{"compound": "InGaN2", "space_group": "P-4m2", "system": "+2% uniaxial strain along [100], other dimensions held", "method": "PBEsol", "calculated minimum direct band gap [eV]": 0.165, "experiment": "In0.5Ga0.5N (alloy, wurtzite, P63mc): band gap = 1.75 eV (film, 295 K, optical absorption)"}
{"compound": "C2CdHgO6", "space_group": "R-3, rhombohedral", "system": "ε_biax = +3% in the (0001) plane", "method": "PBE", "calculated minimum direct band gap [eV]": 2.127}